Simulation summary

B4N3P [R-3m] (+3% shear strain between [1-100] and [11-20]) was studied in r²SCAN+D3(BJ), where its energy relative to the unstrained structure equals 5.942 meV atom⁻¹ and its τ_shear equals 5.741 GPa.
Mg₂HfGeO₆ [R3] was studied in SevenNet-0 (machine-learned potential), where its bulk modulus B_0 equals 147 GPa.
the gold bismuth bromide AuBiBr₄ [Cmmm] was studied in PET-MAD-S 1.6+D3(BJ) (machine-learned potential), where its formation energy per atom equals -0.65 eV atom⁻¹.
intermetallic Rb₃Bi [Fm3̄m] (external pressure of 2 GPa) was studied in GW (G₀W₀@PBE), where its computed bandgap equals 1.15 eV.
Within PBEsol, the yttrium zirconium oxide Y₂ZrO₅ [Cmcm] is found to have a directional harmonic mean hole mass ⟨1/m_h*⟩⁻¹ of 1.662 m₀.
Cd6ZnS7 [I-4m2] was studied in Stillinger-Weber (force field), where its elastic constant C44 equals 39.26 GPa.
the rubidium bismuth zirconium oxide RbBiZr₂O₆ [P4/mmm] was studied in PBE, where its formation energy per atom equals -2.46 eV atom⁻¹.
WC-type niobium nitride [P6̄m2] (under biaxial strain of +1% in the (0001) plane) was studied in PET-MAD-S 1.6 (machine-learned potential), where its mean atomic volume equals 11.1 Å3/atom. Experiment gives unstrained NbN (P-6m2) a volume of 10.44 Å³/atom (diffraction).
YBaCuRuO₅ [P4mm] was studied in MACE-MPA-0 (machine-learned potential), where its bulk modulus B_0 equals 110 GPa.
Within PET-MAD-S 1.6 (machine-learned potential), Cs2AuAsCl6 [Fm-3m] is found to have a mean atomic volume of 28.3 Å3/atom.
Within PET-OMat-S (machine-learned potential), the hafnium titanium nitride HfTi₂N₃ [Immm] (uniaxial strain ∥ [100]: +1.2%) is found to have an energy relative to the unstrained structure of 1.617 meV atom⁻¹ and a uniaxial stress (+ tensile, − compressive) of 4.140 GPa.
the tantalum selenide Ta₃Se₈ [R3̄] was studied in PBEsol, where its electronic density of states near the Fermi level (within about 0.4 eV) equals 0.476 states/eV per atom.
ordered Ti₀.₈Zr₀.₂N [R3̄m] (external pressure of 6 GPa) was studied in LDA, where its electronic density of states near the Fermi level (within about 0.2 eV) equals 0.385 states/eV per atom.
zinc-blende ZnS [F4̄3m] (uniaxial strain ∥ [110]: +1%) was studied in r²SCAN+D3(BJ), where its mean atomic volume equals 19.2 Å3/atom. Experimentally, unstrained ZnS (F-43m) has a volume of 19.09 Å³/atom (diffraction).
Within SevenNet-l3i5+D3(BJ) (machine-learned potential), LaYAl2O6 [R32] is found to have a mean atomic volume of 10.6 Å3/atom.
Within PBE, Ni3Zn2Al [P4/mmm] is found to have an a-axis lattice constant of 2.781 Å, a unit cell dimension c of 9.404 Å, a crystallographic density D_x of 7.619 g/cm³, an average nearest-neighbour interatomic distance of 2.499 Å, a minimum distance from Al to its nearest neighbors of 2.475 Å and a largest Al–ligand distance in the first coordination shell of 2.781 Å.